DFT results

- FeB-type MnB (Pnma): PBEsol magnetization M 0.9 Bohr magnetons per atom; vs measured: saturation moment per atom = 0.96 μB (0 K)
- orthorhombic barium disilicate: PBE0 ε∞ 2.54
- EuPO4 (europium orthophosphate) (No. 14): HSEsol magnetization M 1.0 Bohr magnetons per atom
- PrLuSe3 (Cmcm), on the r2SCAN+rVV10 structure: DD-r2SCANH (remark: 4f levels left out) computed smallest direct band-gap energy Eg,dir 1.84 eV
- chromium aluminium carbide MAX phase (No. 194): r2SCAN E_f -0.1 eV per atom
- TiRh3 (No. 221): rVV10 lattice parameter along the a axis 3.879 Å; vs measured: a = 3.815 Å (77.5 to 80 at% Rh, annealed 600 to 1630 C)
- α-elemental tin (No. 227): optB88-vdW modulus of elasticity in shear (isotropic) 19.7 GPa, Young's modulus (isotropic average) 50.0 GPa, isotropic Poisson's ratio 0.272, elastic stiffness coefficient c11 55.0 GPa, elastic stiffness coefficient c12 27.5 GPa, elastic stiffness coefficient c13 27.5 GPa; vs measured: C11 = 69 GPa (inelastic neutron scattering), C12 = 29.3 GPa (gray tin, 300 K); Sn (I41/amd): Young's modulus = 53.94 GPa (polycrystal, 298 K); Sn (beta (white tin), I41/amd): Poisson's ratio = 0.33; Sn (tetragonal, I41/amd): shear modulus = 20.38 GPa (polycrystal)
- gamma-trigermanium tetranitride (No. 227): r2SCANh K0 261 GPa; vs measured: bulk modulus = 295 GPa (γ, spinel, equation of state)
- Ni2Si (Pnma): vdW-DF3-opt2 K0 199 GPa; vs measured: bulk modulus = 147 GPa (Pbnm, third-order Birch-Murnaghan fit to 75 GPa, X-ray diffraction)
- Al2W3O12 (Pbcn): HSE06 (remark: the highest polar mode's) zone-centre transverse optical phonon frequency 1074 cm-1
- Ca2Ge (Pnma): B3LYP lattice parameter along the a axis 7.793 Å, b 4.856 Å, cell parameter along the c axis 9.091 Å; vs measured: a = 7.734, b = 4.834, c = 9.069 Å (diffraction, on the paper's own axes)
- B3 aluminium antimonide: rev-vdW-DF2 longitudinal acoustic velocity (vL) 4.65 km/s, transverse acoustic velocity 2.65 km/s, TD 281 K; vs measured: longitudinal speed of sound = 4.91 km/s, transverse speed of sound = 2.84 km/s, Debye temperature = 292 K (zincblende, 300 K)